LaVO₄ in #14 by r2SCAN meta-GGA → volume 14 Å³ per atom [experimental value: volume = 13.90 Å³/atom (293 K, diffraction)]
VSiAs in #129, (001) face by r2SCAN meta-GGA → surface energy 1.0 J/m²
PdGe₆₄ in #166, (022̄1) face by r2SCAN meta-GGA → surface energy 1.1 J/m²
Ta₅Au₆C₄ in #164, (0001) face by r2SCAN meta-GGA → surface energy 1.1 J/m²
TiBO₃ in #15 by r2SCAN+U → calculated least direct gap 1.63 eV
Ge₉O₁₇ in #4 by r2SCAN meta-GGA → bulk modulus 194 GPa
Ba₂RuTaO₆ in #225, neutral O vacancy, oxygen chemical potential at its upper limit by r2SCAN meta-GGA → defect formation energy 4.8 eV
Co2Ni3Pt6 in I4/mmm by DFT (PBEsol) → largest atomic moment 1.93 μB, magnetisation 0.65 T, size of the spin polarisation at Fermi level 57 %, lead of parallel spins over the best other order 8 meV per magnetic atom
VO(AsO₄)·2H₂O in #7, (010) face by HSE06, with the vacuum from r2SCAN+rVV10 → electron affinity by HSE06 at the most stable face 5.34 eV
PdPtGe₂ in #11 by r2SCAN meta-GGA → calculated band gap 0.0 eV
Ag₂BeSiS₄ in #7 by r2SCAN+rVV10 → energy of formation -0.7 eV per atom
NaRh₆In₅ in #12 by r2SCAN meta-GGA → volume 16 Å³ per atom